Computed values

PdCrO₂ (C2/m, #12) | WC | net magnetization 0.00 Bohr magnetons per atom
rutile MnF2 (P42/mnm) | PBEsol | net magnetization 0.00 Bohr magnetons per atom
Cs₂Fe₄GeO₉ (C2, #5) | PBE+U | net magnetization 0.00 Bohr magnetons per atom
Mg₄VN₄ (P4̄3m, #215), -1.2% (110) biaxial strain | HSE06 | net magnetization 0.11 Bohr magnetons per atom
LaCrGe3 (P63/mmc) | LDA | net magnetization 0.25 Bohr magnetons per atom; vs experiment: saturation moment per atom = 0.24 μB (hexagonal, magnetization)
calcium ruthenium trioxide (CaRuO₃) (I4/mcm, #140), at the lattice parameters of SrRuO₃ | AM05 | net magnetization 0.24 Bohr magnetons per atom
Na8VP4 (Fd-3m) | PBE | net magnetization 0.08 Bohr magnetons per atom
CrMn₃O₆ (R3, #146) | revPBE | net magnetization 0.30 Bohr magnetons per atom
Rb₂AgCrF₆ (Fm3̄m, #225) | LDA | net magnetization 0.30 Bohr magnetons per atom
MnFeTe₂, 2D form, -1% in-plane uniaxial strain perpendicular to the shortest lattice vector | PW91 | net magnetization 0.95 Bohr magnetons per atom
V3Mn3Sn2 (P-6m2), +1.6% biaxial strain in the (0001) plane | WC | net magnetization 0.32 Bohr magnetons per atom
Bi₂FeAlO₆ (R3, #146), uniaxial strain ∥ [0001]: +2.25% | LDA (remark: not the ground state) | net magnetization 0.50 Bohr magnetons per atom
CuCrF4 (I41md) | PBE+U | net magnetization 0.50 Bohr magnetons per atom
Mo₉PtCoCu (P4mm, #99) | PBE | net magnetization 0.04 Bohr magnetons per atom
HfCrN (Cmmm, #65) | LDA | net magnetization 0.00 Bohr magnetons per atom
Co2WMoO8 (C2/m) | PBE+U | net magnetization 0.50 Bohr magnetons per atom